In2GaSb2As [Imm2]; DFT (PBEsol); atomic volume: 30 Å3/atom
Ba₄CdSnAs₄ [Cm]; DFT (PBEsol); highest phonon frequency at q = 0 for the cell used in the calculation: 191.0 cm-1
BaNCSI [P2₁/m]; DFT (PBEsol); average distance from I to its 4 nearest neighbors: 3.474 Å
(0001) LiAg₂ surface [P3̄m1], t_film = 20.5 Å; DFT (PBE); surface formation energy: 0.6 J m-2
ZnCd₂Mn₃Te₆ [P312]; r2SCAN meta-GGA (remark: not the ground state); calculated energy band gap: 0.0 eV
VOCl, sheet; DFT (PBE); workfunction: 5.3 eV
(110) chalcopyrite In₀.₅Ga₀.₅P surface [I4̄2d], t_film = 6.0 Å; HSE06@PBE; calculated energy band gap: 1.2 eV; vs lab value: bulk In0.5Ga0.5P (phase not stated): band gap 1.8 eV
Pb3CdS4 [R-3m], (11-20) surface, 10.2 Å film; DFT (PBEsol); mean NN distance: 2.658 Å; distance between the top and bottom atomic planes of the slab: 8.495 Å; shortest nearest-neighbor distance: 2.429 Å
(101̄0) hexagonal ZnSe surface, t_film = 3.5 Å; HSE06@PBE; calculated energy band gap: 3.3 eV; vs lab value: bulk ZnSe (wurtzite, P63mc): band gap 2.8 eV (300 K, direct)
(112̄0) ordered Si₀.₅Ge₀.₅ surface [R3̄m], H-capped slab of thickness 9.9 Å; DFT-LDA; electron affinity χ: 3.8 eV
(101̄0) MgAl surface [R3̄m], t_film = 8.8 Å; PBE+rVV10L; workfunction: 3.8 eV
Tl2InSbS4 [I-42m]; AM05; directionally averaged hole effective mass (harmonic mean): 0.507 m_e
(101̄1) GeSb₂Te₄ surface [R3̄m], t_film = 11.3 Å; r2SCAN meta-GGA (remark: doubtful); density of states N(E) averaged over approximately EF ± 0.2 eV: 0.298 states/eV per atom
(100) CoNiGeSi surface [P2₁], t_film = 4.5 Å; revPBE (remark: doubtful: it includes the strain energy of another functional's geometry); surface formation energy: 0.9 J m-2
NbWGe₂Si₂ [Amm2]; MACE-MPA-0 (machine-learned potential) (remark: without LO-TO splitting); highest optical phonon frequency at Γ: 330 cm-1
cubic TiP₂O₇ [Pa3̄], Ge_{P} center, substitution level 1/8; MACE-MPA-0 (machine-learned potential); energy of substitution: 3.2 eV
IrCo [R-3m], (11-20) surface, 5.3 Å film; DFT (PBE) (remark: not the ground state); net magnetic moment μ: 1.0 Bohr magnetons per atom
Li₅NCl₂ [R3̄m], C_{N} center, substitution level 1/4; r2SCAN meta-GGA; total spin magnetic moment of the cell: 1 Bohr magnetons; largest single-site spin moment (m_max): 0.456 Bohr magnetons
TiMoSi₂ [Pmn2₁]; PET-OMat-S (machine-learned potential); G_VRH: 92.75 GPa; VRH Young's modulus: 235.6 GPa; Poisson's ratio (Voigt–Reuss–Hill average): 0.270; vL (polycrystal): 7.177 km s⁻¹; isotropic aggregate VS: 4.027 km s⁻¹; Debye temperature derived from elastic moduli: 547.0 K
Na₂Ag₃Cl₅ [C2/m]; PET-OMAD-S (machine-learned potential) (remark: without LO-TO splitting); highest optical phonon frequency at Γ: 199 cm-1
CuI [P3m1], 2D sheet, 2-layer slab; DFT-LDA; directionally averaged hole effective mass (harmonic mean): 0.543 m_e
Zn₃SiGe₂N₆ [C2/m], V_{Zn}[0] center (site 2 of 2), simulation box of 36 atoms; DFT-LDA; largest single-site spin moment (m_max): 0.000 Bohr magnetons
hexagonal Li3P [P63/mmc], (11-20) surface, 6.3 Å film; SevenNet-l3i5+D3(BJ) (machine-learned potential); surface formation energy: 1.2 J m-2
Cs₂LiGaF₆ [P3̄m1], V_{Cs}[0] center, 30 atoms per supercell, pure elements as reference; PBEsol+D3(BJ) (remark: doubtful: it includes the strain energy of another functional's geometry); formation energy E_f: 7.9 eV
(112̄0) SrSnMoO₆ surface [P312], t_film = 10.7 Å; DFT (PBEsol); surface formation energy: 0.8 J m-2
(112̄0) WC-type NbN surface, t_film = 10.3 Å; r2SCAN meta-GGA; workfunction: 4.1 eV; vs lab value: NbN (phase not stated): work function 3.92 eV
SnGeSTe [R3m], neutral Ge-on-Sn antisite, 28-atom cell, from the pure elements; r2SCAN meta-GGA (remark: doubtful: it includes the strain energy of another functional's geometry); formation energy E_f: 0.5 eV
NiAs-type PtSb; DFT (PBE); atomic volume: 21 Å3/atom; vs lab value: volume 20.10 Å³/atom (diffraction)
Fe3Co [Cmmm], (010) surface, 5.9 Å film; DFT (PBEsol); surface formation energy: 2.7 J m-2
(111) W surface, t_film = 5.5 Å; r2SCAN meta-GGA; workfunction: 4.2 eV; vs lab value: work function 4.36 eV ((111) face)
MgNi2Ga [Fm-3m], In substituting for Mg, 1 in 8; r2SCAN meta-GGA; density of states N(E) averaged over approximately EF ± 0.4 eV: 0.561 states/eV per atom
Ti₂ZrNbSi₈ [Cm], Sb_{Si} center (site 3 of 6), substitution level 1/32; DFT (PBEsol); cell parameter a: 7.149 Å; lattice constant b: 7.219 Å; cell parameter along the c axis: 7.157 Å; average bond length at the dopant site (6 nearest neighbors): 2.654 Å; ΔV_atom/V_atom: 1.616 %